FeSb₂ (iron antimonide) (No. 58), (010) surface plane; r²SCAN; vacuum work function 4.57 eV
PbBi8Sb4As3 (R3m); r²SCAN+rVV10; shear modulus G 15 GPa; modulus of elasticity in tension 39 GPa
HfNb₄Mo intermetallic (No. 123); GGA-PBEsol; magnetic moment per atom 0.00 μB/atom
Ga2OF4 (Cc); GGA-PBEsol; mean atomic volume 10.8 Å3/atom
diaspore-type GaHO₂; HSE; theoretical E_gap 5.42 eV; vs experiment: GaHO2 (Pnma): band gap 4.9 eV (nanostructure, UV-vis absorption)
MgBe4Se5 (Cmc21), (510) surface; r²SCAN+rVV10; surface formation energy 0.59 J m⁻²
Lu₂WO₆ (lutetium tungsten oxide) (No. 13), (013) surface plane; r²SCAN; surface formation energy 1.02 J m⁻²
GaAlO₃ (gallium aluminum oxide) (No. 148), temperature: 300, bands: hse06, carriers: electrons, doping: 19; derived from HSE06 and from r²SCAN's bands fitted to HSE06's (with spin-orbit coupling); theoretical band-gap energy (incl. SOC) 6.04 eV; vs experiment: GaAlO3 (alloy, R-3c): band gap 6.45 eV (film, XPS energy-loss onset)
InZr4N3 (P63/mmc); r²SCAN; formation energy per atom -1.59 eV per atom
ScRu3B (Pm-3m); r²SCAN, with independent particles; optical constant k of the film at 365 nm 3.39; Re(ñ) of the film at 365 nm 3.37
As₇Ga₈N (No. 216); r²SCAN; bulk modulus 77 GPa
Sr₃SnS₄ (strontium tin sulfide) (No. 217); r²SCAN; shear modulus G 28 GPa; modulus of elasticity in tension 70 GPa